Simulation summary

Calculations on ordered WSe0.25Te1.75 [No. 6] (uniaxially strained by +0.8% along [100]) with r2SCAN+rVV10 yield an E_strain of 0.660 meV/atom and an applied uniaxial stress (σ > 0 for tension) of 1.058 GPa.
Experimentally, unstrained YN (Fm-3m) has a volume of 14.65 Å³/atom (diffraction). With revM06, we obtain for rock-salt yttrium nitride [No. 225] (+0.8% (110) biaxial strain) a V/N of 14.9 Å³/atom.